First-principles data

Formula; Space group; Case; Functional; Remark; Result; experiment
Hg₃ZnI₄; #2; -; r²SCAN+D4; -; magnetic moment 0.00 μB per atom; -
NiMn₂TaO₆; #1; -; DFT-r2SCAN; the magnetic order is undecided; magnetic moment 0.00 μB per atom; -
Hg4O2BrF; C2; -; DFT-HSE06; -; calculated bandgap 2.53 eV; -
SiH2Se; Cm; -; r²SCAN+D4; -; volume 19.0 A^3/atom; -
Lu₂U₃O₁₀; #12; -; DFT-r2SCAN; -; volume 12.6 A^3/atom; -
hexagonal Ni₂In; #194; -; DFT-PBE; -; heat of formation -0.02 eV atom⁻¹; -
dichromium boride (Cr₂B); #70; -; DFT-PBE; -; volume 9.4 A^3/atom; Cr2B (I4/mcm): volume 9.67 Å³/atom (diffraction)
potassium cyanide (KCN); #44; -; DFT-HSE06; -; calculated bandgap 7.23 eV; -
SmMg₄Cd₅; #83; -; a learned potential, on a structure that the potential relaxed and DFT didn't; -; "mean atomic volume of the structure optimised with a machine-learned potential and not with DFT 21.82 A^3/atom; MLIP formation energy (MLIP-relaxed structure, no DFT relaxation) -0.139 eV atom⁻¹; MLP-predicted formation energy with respect to competing phases for a structure relaxed by the MLP only, without DFT 42 meV/atom"; -
CaGdCu2Ge2; P-3m1; -; DFT-r2SCAN; -; magnetic moment 0.00 μB per atom; -
Rh₂MnPb; #225; -; DFT-r2SCAN; -; "ρ_calc 12.10 g/cm^3; ΔE vs. competing phases 0 meV/atom; cohesion energy 4.52 eV atom⁻¹; Fermi-level density of states 0.32 per eV per atom"; -
Zr₂AlSi; #11; non-spin-polarized; DFT-r2SCAN; -; "cohesion energy 5.66 eV atom⁻¹; Fermi-level density of states 0.45 per eV per atom"; -
K₄TiS₄; #215; -; DFT-PBE; -; magnetic moment 0.00 μB per atom; -
NaVN₂; #122; -; DFT-r2SCAN; -; "ρ_calc 3.16 g/cm^3; cohesion energy 4.73 eV atom⁻¹"; -
CoBC4N4; C2/c; -; DFT-PBEsol; -; volume 12.8 A^3/atom; -
Er₁₁Au₃; #62; -; DFT-r2SCAN; -; volume 28.2 A^3/atom; -
CeCrB₄; #65; -; DFT-r2SCAN; -; "ρ_calc 6.35 g/cm^3; ΔE vs. competing phases -14 meV/atom; cohesion energy 5.96 eV atom⁻¹; Fermi-level density of states 0.62 per eV per atom"; -
CsCoBr₃; #194; -; DFT-PBE; -; volume 32.8 A^3/atom; -
Sc₂TiFeRu₄; #141; -; DFT-r2SCAN; -; magnetic moment 0.00 μB per atom; -
Swarts reagent (SbF₃); #62; -; r²SCAN+D4; -; magnetic moment 0.00 μB per atom; -
Na₂AgPb; #63; -; DFT-r2SCAN; -; magnetic moment 0.00 μB per atom; -
aluminum oxide bromide (AlOBr); #59; -; DFT-HSE06; -; calculated Eg^dir 5.69 eV; -
CaLa₂Se₄; #122; -; r²SCAN+rVV10; -; magnetic moment 0.00 μB per atom; -
LiNi₃B₂; #74; -; DFT-r2SCAN; -; magnetic moment 0.00 μB per atom; -